Simulation summary

compound, space group, system, theory, remark, result, experiment
potassium metaantimonate, Pnma, biaxially strained by +1.2% in the (100) plane, PET-OMAD-S (machine-learned potential), doubtful, volume 12.9 A^3/atom, unstrained KSbO3 (R-3): volume = 15.11 Å³/atom (diffraction)
AlAs3Ga3P, Amm2, -, PET-OMAD-S+D3(BJ) (machine-learned potential), -, enthalpy of formation -0.31 eV per atom, -
ordered Sn0.5Ge0.5, I-4m2, "ε_[110] = +2%, uniaxial", PBE, -, Fermi-level density of states 0.475 states/eV per atom; average band velocity magnitude at EF 12.17 10⁵ m/s; strain energy 2.627 meV per atom; uniaxial stress σ (positive in tension) 1.694 GPa, -
Au2GeK2Se4, Fddd, -, PBE, -, average electron effective mass 0.25 m0, -